With DFT (PBEsol), we obtain for VW3 (space group Immm) (-1.6% biaxial strain in the (010) plane) a density of states within about 0.2 eV of the Fermi level of 0.404 states/eV per atom, a mean Fermi velocity of 7.223 10⁵ m/s, an energy relative to the unstrained cell of 12.15 meV/atom and a mean in-plane stress, positive in tension of -8.165 GPa.
Calculations on Pb3STe2 (space group P3m1) with hybrid DFT (HSE06) yield a calculated band gap of 1.19 eV.
With hybrid DFT (HSE06), we obtain for Sn3Si6C (space group Imm2) (+1% isotropic strain within the (001) plane) a calculated band gap of 0.00 eV.
Calculations on C16H4Cl4N4 (space group P-1) (+1% isotropic strain within the (001) plane) with rVV10 yield an energy relative to the unstrained cell of 0.137 meV/atom and a mean in-plane stress, positive in tension of 0.187 GPa.
Calculations on Mo4AlGeC2 (space group P-6m2) (+1.2% biaxial strain in the (10-10) plane) with PET-OMat-S (machine-learned potential) yield a volume of 13.6 Å³ per atom.
Calculations on epsilon-Ni3N (+2% isotropic strain within the (10-10) plane) with hybrid DFT (HSE06) yield a calculated band gap of 0.00 eV.
With LAK, we obtain for Zr2Fe2GeSb (space group I-42d) (spin-polarized, FM) a net magnetic moment of 0.50 μB per atom.
Calculations on OsSb6O12 (space group R-3) (on the lattice of OsBi6O12) with r²SCAN+D3(BJ) yield a mean distance to the nearest neighbour of 1.972 Å and a mean distance from the Sb site to its 7 nearest neighbours of 2.507 Å.
Calculations on Ti4PtNiAl6 (space group Imm2) (-0.5% isotropic strain within the (001) plane) with DFT (r2SCAN) yield a density of states within about 0.4 eV of the Fermi level of 0.653 states/eV per atom, an energy relative to the unstrained cell of 0.554 meV/atom and a mean in-plane stress, positive in tension of -1.233 GPa.
With BEEF-vdW, we obtain for Pd3AgSn2Sb6 (space group R-3) a density of states within about 0.4 eV of the Fermi level of 0.546 states/eV per atom.
With DFT (PBEsol), we obtain for TaMoCo10 (space group R-3) a lattice constant a of 4.356 Å, a lattice constant c of 24.38 Å, a density of 10.77 g/cm³ and a mean distance to the nearest neighbour of 2.445 Å.
When C10H4N4S4 (P21/c) at ambient pressure is measured, the volume is 13.06 Å³/atom (291 K, diffraction). With r²SCAN+D3(BJ), we obtain for C10H4N4S4 (space group P21/c) (at 6 GPa) a volume of 10.4 Å³ per atom.
With vdW-DF-cx, we obtain for PdIn (space group Pm-3m) (+3% isotropic strain within the (111) plane) (remark: doubtful) a mean Fermi velocity of 9.645 10⁵ m/s and an energy relative to the unstrained cell of 17.89 meV/atom.
With DFT (PBEsol), we obtain for CuAu5Ga2Bi2 (space group P3m1) a formation energy of -0.02 eV per atom.
With DFT (r2SCAN), we obtain for Sr2GaSiAs (space group P2_1/m) a formation energy of -0.76 eV per atom.
With DFT (r2SCAN), we obtain for Nb5MoCu4 (space group P4/mmm) a volume of 15.3 Å³ per atom.
With SOGGA, we obtain for La2IrO5 (space group I4/m) a density of states within about 0.4 eV of the Fermi level of 0.598 states/eV per atom.
Calculations on Ca2FeBiO6 (space group C2/m) with PET-OMat-S (machine-learned potential) (remark: not the ground state; without LO-TO splitting) yield a highest zone-center phonon frequency of 611 cm⁻¹.
Calculations on BaSrZr2O6 (space group Imm2) ([100] axis strained uniaxially by +1%) with rigid-ion Morse (force field) yield a volume of 14.6 Å³ per atom.
Calculations on Ir3Al (space group I4/mcm) (under biaxial strain of +2% in the (001) plane, other dimensions fixed) with DFT (r2SCAN) yield a calculated band gap of 0.00 eV.
With DFT (PBEsol), we obtain for Cs2InBiI6 (space group R3) a volume of 47.0 Å³ per atom.
In experiments on Ni (Fm-3m), the saturation moment per atom is 0.604 μB (fcc). Calculations on Ni (space group Fm-3m) with OFR2 yield a net magnetic moment of 0.67 μB per atom.
With LAK, we obtain for CaCu2O3 (space group Pmmn) ([100] axis strained uniaxially by -3%) a density of states within about 0.4 eV of the Fermi level of 0.285 states/eV per atom.
Calculations on NbPtAg3Pd (space group P1) with DFT (PBEsol) yield a volume of 16.0 Å³ per atom.
With hybrid DFT (HSE06), we obtain for MgZr8 (space group P6/mmm) a calculated band gap of 0.00 eV.
With DFT-LDA, we obtain for Au2Mn (space group I4/mmm) a volume of 15.5 Å³ per atom.
Calculations on BaBi2HfO6 (space group R3) with DFT (r2SCAN) yield a volume of 16.2 Å³ per atom.
With DFT (r2SCAN), we obtain for Sr2LaWO6 (space group C2/m) (-0.5% isotropic strain within the (001) plane) a density of states within about 0.2 eV of the Fermi level of 0.436 states/eV per atom, an energy relative to the unstrained cell of 0.427 meV/atom and a mean in-plane stress, positive in tension of -0.796 GPa.
Calculations on Fe5Co2Ni (space group Cmm2) ([100] axis strained uniaxially by +2%) with DFT (PBEsol) yield a net magnetic moment of 1.99 μB per atom.
In experiments on unstrained NiMoO4 (C2/m), the ordered moment is 1.45 μB (for Ni, 1.5 K, neutron powder diffraction). With hybrid DFT (HSE06), we obtain for wolframite-type NiMoO4 (space group P2/c) ([010] axis strained uniaxially by -0.8%) a largest spin moment on one atom of 1.730 μB, an energy relative to the unstrained cell of 0.311 meV/atom and a uniaxial stress, positive in tension of -1.400 GPa.
With WC, we obtain for Ga2AlTe4 (space group C2) (remark: doubtful: the cells may differ in a second way, such as a distortion that only some of them made, so their differences needn't come from the stated change) a density of states within about 0.4 eV of the Fermi level of 0.452 states/eV per atom.
Calculations on Ti5Pd (space group P4/mmm) (+0.8% uniaxial strain along [001]) with DFT (PBEsol) yield a volume of 16.1 Å³ per atom.